First-principles data

MgCdSn2O4 (space group Pmm2) by rev-vdW-DF2 → lowest Γ-point phonon frequency excluding acoustic modes (imaginary reported as negative) 68.02 cm-1, lowest photon energy hν with α ≥ 10 μm⁻¹ 1.301 eV, R(589 nm) 23.66 %, refractive index at a wavelength of 589 nm 2.255, k (589 nm) 1.105, refractive index at a wavelength of 193 nm 1.508
CaIrRhO₆ (space group P-31m) by SevenNet-l3i5 (machine-learned potential) → formation energy -1.23 eV atom⁻¹
Fe₂AlB₂ MAB phase by TM (remark: doubtful: it includes the strain energy of another functional's geometry) → formation energy -0.45 eV atom⁻¹
Co₄ZnSi₃ (space group R3) by r2SCAN → V/N 11.0 Å3/atom
C6H4BrNO (space group P21), at 4 GPa by rVV10 → harmonic mean of the directional hole effective masses 2.747 m₀
Ni2Pd5 (space group C2/m) by PBEsol → DOS near EF (about ±0.2 eV) 1.667 states/eV per atom, spin polarisation in the vicinity of the Fermi level -61.69 %, highest spin magnetic moment among all atomic sites 0.882 μ_B
Y₃Ni₄Zn₂ (space group C2/m) by r2SCAN+rVV10 → DOS near EF (about ±0.2 eV) 0.554 states/eV per atom
Cu₁₀AlSn (space group P-62m) by MACE-MPA-0 (machine-learned potential) → bulk modulus B 125 GPa
Ta₄ZnPbC₂ (space group P-6m2) by PET-OMAD-S (machine-learned potential) (remark: without LO-TO splitting) → highest optical phonon frequency at Γ 672 cm-1
Li7SbO6 (space group R3) by r2SCAN → V/N 9.1 Å3/atom [lab value: volume 9.05 Å³/atom (diffraction)]
Y₉In₃O₂ (space group P-3m1), +5.4% shear strain between [11-20] and [1-100] by SOGGA11 → theoretical energy gap 0.00 eV
Co3AuAl4 (space group P3m1) by PBEsol+DMFT → maximum dynamically screened moment of a d shell in the paramagnetic state 0.702 μ_B, maximum equal-time d-shell moment 1.559 μ_B, quasi-particle mass in units of the bare band mass 1.998